Au7P10I (P-62m): theory against experiment

Volume: calculated: r²SCAN 21.04 Å³/atom | expt.: 20.36 Å³/atom (diffraction)